{"formula": "Au2BrI", "case": "S substituting for I in a sheet, 1 in 9", "xc": "r2SCAN meta-GGA", "lattice constant a [Å]": 5.989, "lattice constant b [Å]": 6.127, "height between the outermost atoms [Å]": 4.367, "mean distance from the doped site to its 2 nearest neighbours [Å]": 2.248, "change in area per atom [%]": 0.072}
{"formula": "MnFe2F8", "sg": "I-42m", "xc": "r2SCAN meta-GGA", "remark": "not the ground state", "volume [Å³/atom]": 11}
{"formula": "rhombohedral CrCl3", "sg": "R-3", "case": "Pt substituting for Cr, 1 in 8", "xc": "r²SCAN+rVV10", "computed widest gap near the Fermi level [eV]": 1.663, "computed gap between filled and empty levels [eV]": 0.000, "experiment": "undoped CrCl3 (R-3): optical gap = 1.76 eV (single crystal, low-temperature absorbance)"}
{"formula": "SnRh2Ti", "sg": "Immm, #71", "xc": "HSE06 hybrid DFT", "computed band gap [eV]": 0.0}
{"formula": "WCr", "case": "(001) film, about 12 Å thick, with V for the outermost W", "xc": "MS-PBEl", "remark": "doubtful", "density of states within about 0.2 eV of the Fermi level [states/eV per atom]": 0.601, "spin polarisation near the Fermi level [%]": 36.96, "largest spin moment on one atom [μB]": 1.986}
{"formula": "SrMg6Zn4", "sg": "P-6m2", "xc": "r²SCAN+SOC", "density of states within about 0.4 eV of the Fermi level [states/eV per atom]": 0.353}
{"formula": "Al3InP2Sb2", "sg": "Cm, #8", "xc": "PET-MAD-S 1.6 (machine-learned potential)", "shear modulus (Hill average) [GPa]": 30.23, "Young's modulus (Hill average) [GPa]": 77.60, "highest zone-centre vibration of the computed cell [cm⁻¹]": 409.9, "Poisson's ratio (Hill average)": 0.283, "Vickers hardness (empirical estimate) [GPa]": 4.565, "longitudinal speed of sound in a polycrystal [km/s]": 5.005}
{"formula": "BaMgBiH", "sg": "P3m1", "case": "(11-20) surface, 12.0 Å film", "xc": "MS-PBEl", "electron affinity [eV]": 2.7}
{"formula": "Y3Se2", "sg": "R-3m, #166", "case": "neutral vacancy on the Y sublattice (V_{Y}) (6-fold site), supercell size: 35 atoms, chemical potential limit: Y-rich", "xc": "DFT-LDA", "remark": "doubtful: it includes the strain energy of another functional's geometry", "defect formation energy [eV]": 2.1}
{"formula": "AuZr4C2As", "sg": "P-6m2, #187", "case": "Mo replacing Zr (Mo_{Zr}) (site 2 of 2), 1 out of 16", "xc": "r²SCAN+SOC", "remark": "doubtful: it includes the strain energy of another functional's geometry", "substitution energy [eV]": 1.6}
{"formula": "CrPtNi3", "sg": "C2/m", "case": "(100) surface, 19.0 Å film", "xc": "MACE-MPA-0 (machine-learned potential)", "surface energy [J/m2]": 2.3}
{"formula": "ordered Sn0.5Ge0.5", "sg": "P6_3mc, #186", "case": "(10-10) facet, film thickness: 7.5 Å, termination: H", "xc": "MACE-MPA-0 (machine-learned potential)", "surface energy relative to the bulk and H2 molecules [J/m²]": 0.336}
{"formula": "B2CS", "sg": "I-42d, #122", "xc": "HSE06 hybrid DFT", "volume [Å³/atom]": 9}
{"formula": "InRu3Sc2", "sg": "Cmmm, #65", "case": "neutral vacancy on the Sc sublattice (V_{Sc}), 24-atom supercell", "xc": "vdW-DF-cx", "density of states within about 0.4 eV of the Fermi level [states/eV per atom]": 0.825}
{"formula": "CrPS4", "sg": "C2/m, #12", "case": "two-dimensional crystal, 2L", "xc": "rev-vdW-DF2", "net moment [μB/atom]": 0.5}
{"formula": "VWO4", "sg": "Pmn2_1, #31", "case": "(010) facet, t_film = 9.4 Å", "xc": "HSE12s", "remark": "doubtful: the k-mesh, or the interpolation on it, may be too coarse", "net moment [μB/atom]": 0.3}
{"formula": "monoclinic BaBiO3", "sg": "C2/m", "case": "Ag substituting for Bi (site 1 of 2), 1 in 6", "xc": "r2SCAN meta-GGA", "remark": "doubtful: it includes the strain energy of another functional's geometry", "substitution energy [eV]": 2.6}
{"formula": "SnPb6Se2Te5", "sg": "I4mm, #107", "case": "As replacing Te (As_{Te}) (site 1 of 5), 20% As-doped", "xc": "r2SCAN meta-GGA", "remark": "doubtful", "net spin moment of the cell [μB]": 0.229, "largest spin moment on one atom [μB]": 0.143}
{"formula": "Hf2Ta2Se7Te", "sg": "Pm", "case": "neutral Ta vacancy (site 2 of 2), 24-atom cell", "xc": "rVV10", "density of states within about 0.4 eV of the Fermi level [states/eV per atom]": 0.357}
{"formula": "GaCuSr2O3S", "sg": "P4/nmm, #129", "case": "(100) facet, t_film = 9.6 Å", "xc": "DFT (PBEsol)", "electron affinity [eV]": 3.1}
{"formula": "PtK2As2", "sg": "Cmcm, #63", "xc": "r²SCAN+D3(BJ)-ATM", "computed band gap [eV]": 0.4}
{"formula": "Al2CuHf", "sg": "P4/mmm, #123", "case": "Ti replacing Hf (Ti_{Hf}), 1 out of 8", "xc": "DFT (PBEsol)", "density of states within about 0.4 eV of the Fermi level [states/eV per atom]": 0.387}
{"formula": "NiPd2CoFe4", "sg": "P4mm, #99", "xc": "PET-OMat-S (machine-learned potential)", "lowest optical phonon at the zone centre (negative if imaginary) [cm⁻¹]": 73.18}
{"formula": "GaPdU", "sg": "P-62m, #189", "case": "(10-10) facet, t_film = 11.7 Å", "xc": "DFT-LDA", "work function [eV]": 3.6}
{"formula": "fluorite-type PtSn2", "sg": "Fm-3m", "case": "W substituting for Sn, 1 in 16", "xc": "MACE-MPA-0 (machine-learned potential)", "substitution energy [eV]": 2.3}
{"formula": "Nb4RuIrCo6", "sg": "P2/m", "xc": "r2SCAN meta-GGA", "volume [Å³/atom]": 13}
{"formula": "FeMn3Ni4", "sg": "I4/mmm, #139", "xc": "PBEsol+DMFT", "largest lasting moment of a d shell in the paramagnet [μB]": 3.470, "largest instantaneous moment of a d shell [μB]": 3.637}
{"formula": "TaNi2Al5", "sg": "I4/mmm", "case": "(100) surface, 5.9 Å film", "xc": "HSE06 hybrid DFT", "work function [eV]": 4.5}
{"formula": "Mo6WTa2", "case": "thin film exposing the (100) face, ~12 Å thick, indexed on the ordered crystal's axes", "xc": "rev-vdW-DF2", "work function [eV]": 3.8}
{"formula": "Au5Ag2Cu", "sg": "C2/m", "case": "neutral Ag-on-Au antisite (next to 8 Au and 4 Cu), 32-atom cell", "xc": "BEEF-vdW", "density of states within about 0.4 eV of the Fermi level [states/eV per atom]": 0.282}
{"formula": "Sc4AsTe3", "sg": "I4/mmm, #139", "case": "(100) facet, t_film = 5.7 Å", "xc": "HSE06 hybrid DFT", "remark": "doubtful: it includes the strain energy of another functional's geometry", "surface energy [J/m2]": 0.3}
{"formula": "MoTiZr2C4", "sg": "C2/m, #12", "case": "neutral Zr on the Ti site (Zr_{Ti}), 32-atom supercell", "xc": "DFT (PBEsol)", "density of states within about 0.4 eV of the Fermi level [states/eV per atom]": 0.331}